How well do first-principles methods describe hexagonal CsMnF3 (P63/mmc)?

Lattice constant a
- calculated, PBE+U: 6.327 Å
- lab: 6.213 Å (hexagonal BaTiO3 type (CsMnF3 I), single crystal, X-ray diffraction)

Lattice constant c
- calculated, PBE+U: 15.36 Å
- lab: 15.074 Å (6-layer polytype, single crystal, single-crystal X-ray diffraction)
- lab: 15.1 Å (hexagonal BaTiO3 type (CsMnF3 I), single crystal, X-ray diffraction)
- lab: 15.07 Å (6H, X-ray diffraction)

Curie-Weiss temperature
- calculated, r2SCAN+U: -70 K
- lab: -91 K